According to DFT-PBEsol, SrCaTi₂O₆ [Cmcm] (-1.5% equibiaxial strain in (010)) has an a-axis lattice constant of 7.575 Å, a b of 7.824 Å, a length of lattice vector c of 7.602 Å, a ρ_calc of 4.709 g/cm³, a ⟨dNN⟩ of 2.050 Å and a d_min(Ti–first shell) of 1.937 Å. According to r2SCAN+D3(BJ), In₃GaSe₃S [P3m1] has an a-axis lattice constant of 3.912 Å, a length of lattice vector c of 16.63 Å, a ρ_calc of 5.147 g/cm³, a ⟨dNN⟩ of 2.568 Å, a d_min(Ga–first shell) of 2.509 Å and a maximum distance from Ga to its first-shell neighbors of 2.614 Å. At the DFT-PBEsol level, HfTaAl₃C₄ [P-6m2] (uniaxially strained by +0.8% along [1-100]) shows an a-axis lattice constant of 3.310 Å, a length of lattice vector c of 21.64 Å, a ρ_calc of 7.943 g/cm³, a ⟨dNN⟩ of 2.069 Å, a d_min(Ta–first shell) of 2.225 Å and a maximum distance from Ta to its first-shell neighbors of 2.423 Å. At the DFT-PBE level, CaCrO₄ [I4₁/amd] (-1.5% equibiaxial strain in (001)) shows an a-axis lattice constant of 7.227 Å, a length of lattice vector c of 6.368 Å, a ρ_calc of 3.116 g/cm³, a ⟨dNN⟩ of 1.775 Å, a d_min(Cr–first shell) of 1.655 Å and a maximum distance from Cr to its first-shell neighbors of 1.655 Å. Experiment gives unstrained CaCrO4 (I41/amd) a density of 3.12 g/cm³. Experiment gives unstrained CaCrO4 (tetragonal, I41/amd) a = 7.265 Å. At the r2SCAN+D3(BJ) level, ZrSe₃ [P2₁/m] (uniaxially strained by +2% along [010]) shows an a-axis lattice constant of 5.408 Å, a b of 3.834 Å, a length of lattice vector c of 9.417 Å, a ρ_calc of 5.629 g/cm³, a ⟨dNN⟩ of 2.545 Å and a d_min(Se–first shell) of 2.344 Å. When ZrSe3 (P21/m) is measured, a = 5.415, b = 3.753, c = 9.473 Å (295 K, powder X-ray diffraction, on the paper's own axes). According to DFT-PBE, CaMn₂O₄ [C2/c] has an a-axis lattice constant of 8.203 Å, a b of 9.776 Å, a length of lattice vector c of 5.805 Å, a ρ_calc of 4.313 g/cm³, a ⟨dNN⟩ of 1.969 Å and a cell angle beta (conventional cell) of 134.9 degrees. As measured, CaMn2O4 (marokite, Pbcm) has a density of 4.64 g/cm³ (measured specific gravity). According to DFT-PBE, NbNO [I4₁md] (4 GPa) has an a-axis lattice constant of 3.919 Å, a length of lattice vector c of 10.21 Å, a ρ_calc of 5.204 g/cm³, a ⟨dNN⟩ of 1.934 Å, a d_min(O–first shell) of 1.965 Å and a maximum distance from O to its first-shell neighbors of 1.965 Å. At the DFT-PBEsol level, Sc₂AlGaO₆ [Cm] shows an a-axis lattice constant of 12.70 Å, a b of 3.140 Å, a length of lattice vector c of 5.892 Å, a ρ_calc of 4.084 g/cm³, a ⟨dNN⟩ of 1.859 Å and a cell angle beta (conventional cell) of 102.1 degrees. According to DFT-PBE, Zn6GaBi [R-3m] has an a-axis lattice constant of 4.322 Å, a length of lattice vector c of 27.61 Å, a ρ_calc of 7.484 g/cm³ and a ⟨dNN⟩ of 2.693 Å. According to rev-vdW-DF2, GaAl₂BN₄ [Pmm2] (2 GPa) has an a-axis lattice constant of 2.976 Å, a b of 6.448 Å, a length of lattice vector c of 5.280 Å, a ρ_calc of 3.122 g/cm³, a ⟨dNN⟩ of 1.672 Å and a d_min(B–first shell) of 1.473 Å. According to DFT-PBEsol, Hg4S2TeSe [P-4m2] (+2.4% biaxial strain in the (110) plane) has an a-axis lattice constant of 4.305 Å, a length of lattice vector c of 24.94 Å, a ρ_calc of 7.725 g/cm³, a ⟨dNN⟩ of 2.623 Å, a d_min(Te–first shell) of 2.796 Å and a maximum distance from Te to its first-shell neighbors of 2.800 Å. According to DFT-PBEsol, Al₅As₄Sb [R3m] (uniaxially strained by +0.8% along [0001]) has an a-axis lattice constant of 4.078 Å, a length of lattice vector c of 50.51 Å, a ρ_calc of 3.811 g/cm³, a ⟨dNN⟩ of 2.485 Å, a d_min(As–first shell) of 2.468 Å and a maximum distance from As to its first-shell neighbors of 2.488 Å. According to DFT-PBEsol, KLaC₂O₆ [Cm] has an a-axis lattice constant of 6.367 Å, a b of 5.181 Å, a length of lattice vector c of 8.337 Å, a ρ_calc of 3.703 g/cm³, a ⟨dNN⟩ of 1.542 Å and a cell angle beta (conventional cell) of 103.6 degrees. At the DFT-PBE level, MgHfSi₂O₇ [C2] (+1.2% equibiaxial strain in (010)) shows an a-axis lattice constant of 6.658 Å, a b of 8.425 Å, a length of lattice vector c of 4.818 Å, a ρ_calc of 4.692 g/cm³, a ⟨dNN⟩ of 1.722 Å and a d_min(Hf–first shell) of 2.046 Å. At the PBE+U level, Sb2Ni2Al2O9 [Pbam] shows an a-axis lattice constant of 8.009 Å, a b of 8.287 Å and a length of lattice vector c of 5.926 Å. At the DFT-PBE level, HfCoNiSi2 [F222] (I-4m2 order) shows an a-axis lattice constant of 5.283 Å, a b of 5.286 Å, a length of lattice vector c of 9.691 Å, a ρ_calc of 8.647 g/cm³ and a ⟨dNN⟩ of 2.382 Å. At the DFT-PBE level, LaYAl2O6 [P4/mmm] shows an a-axis lattice constant of 5.327 Å, a length of lattice vector c of 3.757 Å, a ρ_calc of 5.884 g/cm³ and a ⟨dNN⟩ of 2.035 Å. At the DFT-PBE level, SrRuO3 [I4/mcm] (+1% uniaxial strain along [001]) shows an a-axis lattice constant of 5.546 Å, a length of lattice vector c of 8.113 Å, a ρ_calc of 6.301 g/cm³, a ⟨dNN⟩ of 2.118 Å, a d_min(O–first shell) of 1.997 Å and a maximum distance from O to its first-shell neighbors of 2.028 Å. In experiments on unstrained SrRuO3 (orthorhombic, Pnma), the density is 6.484 g/cm³. According to DFT-PBEsol, Ni₂GeSi [Pmn2₁] (+1% equibiaxial strain in (001)) has an a-axis lattice constant of 3.396 Å, a b of 5.310 Å, a length of lattice vector c of 5.585 Å, a ρ_calc of 7.192 g/cm³, a ⟨dNN⟩ of 2.303 Å and a d_min(Si–first shell) of 2.261 Å. According to DFT-PBEsol, Cr₂Se₃ [R-3] (uniaxially strained by +0.75% along [0001]) has an a-axis lattice constant of 6.121 Å, a length of lattice vector c of 17.06 Å, a ρ_calc of 6.135 g/cm³, a ⟨dNN⟩ of 2.485 Å, a d_min(Se–first shell) of 2.484 Å and a maximum distance from Se to its first-shell neighbors of 2.502 Å. In the lab, unstrained Cr2Se3 (M (monoclinic, I2/m), C2/m) shows a density of 5.84 g/cm³ (X-ray density). In the lab, unstrained Cr2Se3 (R-3) shows a = 6.25, c = 17.28 Å (diffraction). According to DFT-PBE, MgSnSi₂O₇ [C2] has an a-axis lattice constant of 6.562 Å, a b of 8.478 Å, a length of lattice vector c of 4.727 Å, a ρ_calc of 4.043 g/cm³, a ⟨dNN⟩ of 1.716 Å and a cell angle beta (conventional cell) of 103.6 degrees. According to DFT-PBE, TiNbO₄ [I-4m2] has an a-axis lattice constant of 3.925 Å, a length of lattice vector c of 9.784 Å, a ρ_calc of 4.511 g/cm³ and a ⟨dNN⟩ of 2.006 Å. At the PBE+D3(BJ) level, HfVPtSe₆ [P3m1] (-2% equibiaxial strain in (11-20)) shows an a-axis lattice constant of 3.601 Å, a length of lattice vector c of 16.39 Å, a ρ_calc of 7.977 g/cm³, a ⟨dNN⟩ of 2.544 Å, a d_min(V–first shell) of 2.506 Å and a maximum distance from V to its first-shell neighbors of 2.549 Å. According to DFT-PBEsol, HfSnO₄ [P-4m2] has an a-axis lattice constant of 3.558 Å, a length of lattice vector c of 5.299 Å, a ρ_calc of 8.939 g/cm³, a ⟨dNN⟩ of 2.038 Å and a shortest interatomic distance involving Sn of 2.047 Å. At the DFT-PBEsol level, PdNiGeSi [Pm] shows an a-axis lattice constant of 5.459 Å, a b of 3.418 Å, a length of lattice vector c of 5.919 Å, a ρ_calc of 7.993 g/cm³, a ⟨dNN⟩ of 2.355 Å and a cell angle beta (conventional cell) of 90.44 degrees. At the DFT-PBE level, GeSi₂O₆ [C2] (uniaxially strained by -2% along [100]) shows an a-axis lattice constant of 8.626 Å, a b of 5.016 Å, a length of lattice vector c of 5.611 Å, a ρ_calc of 3.076 g/cm³, a ⟨dNN⟩ of 1.656 Å and a d_min(O–first shell) of 1.638 Å. According to DFT-PBEsol, PdSeO₄ [C2/c] has an a-axis lattice constant of 7.814 Å, a b of 6.409 Å, a length of lattice vector c of 7.666 Å, a ρ_calc of 4.366 g/cm³, a ⟨dNN⟩ of 1.742 Å and a cell angle beta (conventional cell) of 98.79 degrees. Experimentally, it has a = 8.171, b = 5.286, c = 8.115 Å (single crystal, single-crystal X-ray diffraction, on the paper's own axes). At the DFT-PBEsol level, Sc₂InAlN₄ [Pmmm] (10 GPa) shows an a-axis lattice constant of 3.058 Å, a b of 4.393 Å, a length of lattice vector c of 6.187 Å, a ρ_calc of 5.749 g/cm³, a ⟨dNN⟩ of 2.122 Å and a d_min(Sc–first shell) of 2.144 Å. At the PBE+U level, Gd₂Cu₅Zn₂ [R-3m] shows an a-axis lattice constant of 5.231 Å and a length of lattice vector c of 37.93 Å. At the DFT-PBE level, LaYSc₂O₆ [R32] shows an a-axis lattice constant of 5.727 Å, a length of lattice vector c of 13.85 Å, a ρ_calc of 5.238 g/cm³, a ⟨dNN⟩ of 2.133 Å, a d_min(Sc–first shell) of 2.086 Å and a maximum distance from Sc to its first-shell neighbors of 2.116 Å. At the DFT-PBE level, tetragonal perovskite PbTiO₃ (-2% equibiaxial strain in (110)) shows an a-axis lattice constant of 3.816 Å, a length of lattice vector c of 4.659 Å, a ρ_calc of 7.420 g/cm³, a ⟨dNN⟩ of 1.988 Å, a d_min(O–first shell) of 1.750 Å and a maximum distance from O to its first-shell neighbors of 1.973 Å. When unstrained PbTiO3 (P4mm) is measured, the density is 7.9 g/cm³ (single crystal). When unstrained PbTiO3 (P4mm) is measured, a = 3.904, c = 4.157 Å (295 K, experimental ambient value quoted from Joseph et al.). At the DFT-PBE level, ScYAl₂O₆ [P-3m1] (5 GPa) shows an a-axis lattice constant of 3.329 Å, a length of lattice vector c of 11.48 Å, a ρ_calc of 4.275 g/cm³, a ⟨dNN⟩ of 1.923 Å, a d_min(O–first shell) of 1.834 Å and a maximum distance from O to its first-shell neighbors of 1.922 Å.